| compound | space group | system | method | remark | result | expt. |
|---|---|---|---|---|---|---|
| chalcopyrite CuAlSe₂ | I4̄2d, no. 122 | +1.5% (100) biaxial strain | HSE06 | - | calculated smallest direct gap 2.247 eV; hole mass (harmonic mean over directions) 0.491 m_e; energy relative to the unstrained cell 2.348 meV/atom; mean in-plane stress, positive in tension 1.216 GPa | unstrained CuAlSe2 (chalcopyrite, I-42d): band gap = 2.67 eV |
| magnesium zinc selenide Mg₂Zn₃Se₅ | Imm2, no. 44 | fixed Mg₂Zn₃S₅ cell | r2SCAN | - | calculated smallest direct gap 2.997 eV | - |
| Ge1 Pd1 S2 Se1 | C2/m, no. 12 | +1.5% (010) biaxial strain | MN12-SX | - | calculated smallest direct gap 2.053 eV | - |
| AuInGa4Se8 | P-42m | - | PBEsol0 | - | calculated smallest direct gap 1.701 eV | - |
| CsK2TlCl4 | P2/m | +1.5% biaxial strain in the (010) plane, other dimensions held | PBEsol | - | calculated smallest direct gap 4.063 eV | - |
| F1 P1 S3 | Pc, no. 7 | +1.2% (100) biaxial strain | HLE17 | - | calculated smallest direct gap 2.763 eV | - |
| barium magnesium oxide Ba₄MgO₅ | I4/m, no. 87 | - | rSCAN | - | calculated smallest direct gap 2.677 eV | - |
| Ge2 S1 Se3 | Cm, no. 8 | - | r2SCAN0 | - | calculated smallest direct gap 3.140 eV | - |
| Mg3Hg2Se5 | R3m | on the lattice of Cd3Hg2Se5 | HSE06 | - | calculated smallest direct gap 0.913 eV | - |
| zirconium molybdenum sulfide ZrMo₂S₈ | P3̄m1, no. 164 | - | LDA | - | calculated smallest direct gap 0.470 eV | - |
| Bi1 F5 N2 | Immm, no. 71 | +3% (100) biaxial strain | evGW0@r2SCAN | - | calculated smallest direct gap 7.470 eV | - |
| stannite Cu2ZnGeS4 | I-42m | +1.5% shear strain between [001] and [100] | HSE06 | - | calculated smallest direct gap 1.684 eV; median energy of the optical transitions 6.391 eV | unstrained Cu2ZnGeS4 (stannite, I-42m): band gap = 2.25 eV (300 K, direct) |
| tungsten molybdenum sulfide WMoS₄ | Cm, no. 8 | - | rev-vdW-DF2 | - | calculated smallest direct gap 1.589 eV | WMoS4 (alloy, P63/mmc): smallest direct gap = 1.85 eV (photoluminescence) |
| SiSn | P-3m1 | - | LDA | doubtful | calculated smallest direct gap 0.192 eV | - |
| cesium potassium copper carbide CsKCu₂C₄ | P4/mmm, no. 123 | - | M08-HX | - | calculated smallest direct gap 5.251 eV; median energy of the optical transitions 10.08 eV | - |
| barium strontium zirconium oxide Ba₂SrZr₃O₉ | Pm, no. 6 | fixed Ba₂SrTi₃O₉ cell | HSE06 | - | calculated smallest direct gap 5.208 eV | - |
| Ca2 F2 Li2 S1 Te1 | P4mm, no. 99 | - | HSE12s | - | calculated smallest direct gap 3.009 eV | - |
| PbLaAgS2Se | Cmcm | - | revPBE0 | - | calculated smallest direct gap 3.183 eV | - |
| C8H26Al2N4 | P-1 | at 3 GPa | LDA | - | calculated smallest direct gap 3.662 eV | - |
| thallium nickel selenide Tl₂Ni₃Se₄ | Fmmm, no. 69 | +1.2% [010]/[100] shear strain | r2SCAN | - | calculated smallest direct gap 0.301 eV | - |
| O2 Se2 Sr2 Zr1 | I4/mmm, no. 139 | fixed Sr₂ZrO₂S₂ cell | LDA | - | calculated smallest direct gap 1.322 eV | - |
| cesium vanadium bromide CsVBr₆ | F4̄3m, no. 216 | fixed CsVCl₆ cell | HSE06 | - | calculated smallest direct gap 1.205 eV | - |
| C₄H₁₀O | P1, no. 1 | pressure: 3 GPa | HSE06+D3(BJ) | - | calculated smallest direct gap 8.072 eV | - |
| Mg4 S2 Se1 Te1 | P3m1, no. 156 | - | HSE06+D3(BJ) | - | calculated smallest direct gap 2.298 eV | - |